First-principles data

crystal, symmetry, case, theory, volume per atom [Å^3/atom], experimental value
Fe₃Sn, #194, (101̄0)-plane biaxial strain: +0.5%, PBEsol, 13, unstrained Fe3Sn (P63/mmc): volume 13.98 Å³/atom (diffraction)
ordered SnSSe₀.₂₅Te₀.₇₅, #156, -, rev-vdW-DF2, 27, -